| formula | symmetry | case | functional | atomic volume [Å³ per atom] | lab value |
|---|---|---|---|---|---|
| 2H-silicon carbide | - | ε_biax = +0.75% in the (0001) plane | PBE | 11 | unstrained SiC (P63mc): volume = 10.34 Å³/atom (diffraction) |
| C1 N1 Ti1 V1 | R3m | - | PBE | 9 | - |
| Fe1 Lu2 Y1 | Pnma | - | PBE | 24 | - |
| TaNb2N3 | P21/m | -2% uniaxial strain along [001] | r²SCAN | 11 | - |
| Pb2NbZrO6 | P4/mmm | -4.5% biaxial strain in the (001) plane | PET-MAD-S 1.6 (machine-learned potential) | 13 | - |
| YSc2InN4 | Pmm2 | +1% biaxial strain in the (001) plane | PET-OMAD-S (machine-learned potential) | 12 | - |
| La3 Pb7 | Cmmm | - | PET-MAD-S 1.6 (machine-learned potential) | 31 | - |
| Cs2TeCl3Br3 | R3m | - | PBE | 37 | - |
| Ge1 Si1 | P3m1 | uniaxial strain ε = +1.2% along [11-20] | PBEsol | 22 | - |
| As4 Ge3 | I-43d | ε_biax = -1.6% in the (001) plane | PBEsol | 22 | - |
| Ni2 Ru3 | Immm | - | PBE | 13 | - |
| PtNi3Si4 | Pm | at 7.5 GPa | MS2 | 12 | - |